{"compound": "Co5Ta3", "space_group": "Cmmm, No. 65", "system": "-1.2% uniaxial strain parallel to [010]", "method": "GGA-PBEsol", "mean atomic volume [Å³ per atom]": 12.7}
{"compound": "PtMnSe4", "space_group": "C2/m, No. 12", "method": "rev-vdW-DF2", "enthalpy of formation [eV atom⁻¹]": -0.39}
{"compound": "Ni3Te4", "space_group": "R-3m, No. 166", "system": "under 5 GPa", "method": "HSE", "calculated band gap [eV]": 0.00}
{"compound": "tantalum dioxide (TaO2)", "space_group": "Fm-3m, No. 225", "method": "GGA-PBEsol", "mean atomic volume [Å³ per atom]": 10.1, "lab value": "TaO2 (I41/a): volume = 11.31 Å³/atom (diffraction)"}
{"compound": "AuGe4", "space_group": "Ccce, No. 68", "method": "optB88-vdW", "remark": "doubtful: the k-mesh, or the interpolation on it, may be too coarse", "average DOS within approximately ±0.2 eV of the Fermi level [states/eV per atom]": 0.437}
{"compound": "WNbSe2Te2", "space_group": "P3m1, No. 156", "system": "(0001) plane strained biaxially by +0.5%", "method": "r²SCAN+rVV10", "E_strain [meV atom⁻¹]": 0.568, "avg. in-plane stress (+ = tension) [GPa]": 0.848}
{"compound": "Ba2Cu4Sn3Bi", "space_group": "P-4m2", "system": "+2% biaxial strain in the (100) plane, other dimensions held", "method": "r²SCAN", "E_strain [meV atom⁻¹]": 7.746, "avg. in-plane stress (+ = tension) [GPa]": 2.419}
{"compound": "Co3CuAl3", "space_group": "R3m", "system": "+1.5% uniaxial strain along [0001]", "method": "GAM", "magnetic moment per atom [μ_B/atom]": 0.59}